formula; symmetry; case; expt.; theory; result
trigonal Al4SSeTe2; P3m1; -; -; r2SCAN+D4; calculated direct gap Eg,dir 1.828 eV
T2-MgAl2C2; P-3m1; +2.4% biaxial strain in the (0001) plane; unstrained MgAl2C2 (P-3m1): volume 11.49 Å³/atom (298 K, diffraction); DFT-PBEsol; atomic volume 11.8 A^3/atom